First-principles data

Q: What does DFT-PBEsol give for InLiO (space group P4/mmm)?
A: The formation energy from the elements is -1.15 eV/atom.

Task: estimate the optB88-vdW result for AlB2-type ZrB<sub>2</sub>.
Answer: average volume per atom 10.3 A^3/atom
In the lab, it shows a volume of 10.18 Å³/atom (diffraction).

Task: estimate the DFT-PBE result for ScInO<sub>3</sub> (space group R-3c) (remark: without LO-TO splitting).
Answer: top zone-centre optical mode 616 cm⁻¹

Q: What does DFT-PBEsol give for Mn<sub>3</sub>PtNi<sub>2</sub>Sb<sub>3</sub> (space group P3m1) (-3% biaxial strain in the (0001) plane)?
A: The out-of-plane strain ε<sub>⊥</sub> for the (0001) orientation is 3.093 %.

Q: What does HSE06+D3(BJ) give for LaSc<sub>3</sub>N<sub>4</sub> (space group Cmmm) (P-1 order)?
A: The energy relative to the Cmmm ordering is 0.000 meV per atom.

Task: estimate the DFT-PBEsol result for LiMg<sub>14</sub>Zr (space group Amm2).
Answer: formation energy from the elements 0.03 eV/atom

Q: What does MACE-MPA-0 (machine-learned potential) give for Heusler Rh<sub>2</sub>CuSn (space group Fm-3m) (+3.6% biaxial strain in the (001) plane, other dimensions held)?
A: The lowest q = 0 optical phonon frequency ν<sub>opt</sub> (minus sign if imaginary) is 130.0 cm⁻¹.

Q: What does PBEsol+D3(BJ) give for Cd<sub>3</sub>P<sub>2</sub> (space group P-3m1) (remark: doubtful: it includes the strain energy of another functional's geometry)?
A: The formation energy from the elements is 0.09 eV/atom.
Measurements on Cd3P2 (P42/nmc) find a formation enthalpy of -27.4 kcal/mol (298 K).

Task: estimate the PET-OMAD-S (machine-learned potential) result for WMoN<sub>2</sub> (space group Pmm2).
Answer: incompressibility 342 GPa

Q: What does MACE-MPA-0 (machine-learned potential) give for Ag<sub>3</sub>Zn<sub>3</sub>Sn<sub>2</sub> (space group Pm) (+1% biaxial strain in the (010) plane, other dimensions held)?
A: The E<sub>strained</sub> − E<sub>unstrained</sub> is 1.274 meV per atom and the mean in-plane stress (negative in compression) is 1.010 GPa.

Q: What does DFT-PBEsol give for PbSiGe<sub>2</sub> (space group Cm) (P1 order with 50% unlike pairs)?
A: The density of states N(E) averaged over approximately E<sub>F</sub> ± 0.4 eV is 0.159 states/eV per atom.

Q: What does DFT-PBEsol give for TiTaAl<sub>2</sub> (space group P4/mmm) (remark: doubtful)?
A: The mean Fermi speed is 3.831 10⁵ m/s.